Calculated properties

formula, symmetry, case, functional, result, expt.
FeN3O3Br, P63mc, -, r2SCAN+D3(BJ), volume 17 Å³/atom, -
Ni3Ga, I4/mmm, [110] axis strained uniaxially by -1.5%, PET-MAD-S 1.6 (machine-learned potential), volume 11 Å³/atom, -
Co5Pd3, R3m, external pressure of 2.5 GPa, PBEsol, volume 12 Å³/atom, -
Zn6Te5O, I222, -, MACE-MPA-0 (machine-learned potential), bulk modulus 54 GPa, -
molybdenum trichloride (MoCl3), Pm-3m, -, WC, volume 26 Å³/atom, MoCl3 (C2/c): volume = 22.32 Å³/atom (diffraction)
AgSnBi, I4mm, -, rVV10, volume 27 Å³/atom, -
MgC2, P42/mnm, +0.75% biaxial strain in the (110) plane, r2SCAN, electron effective mass 0.43 m_e, -
Pd3InSn2, P-6m2, external pressure of 4 GPa, AM05, density of states within about 0.2 eV of the Fermi level 0.477 states/eV per atom, -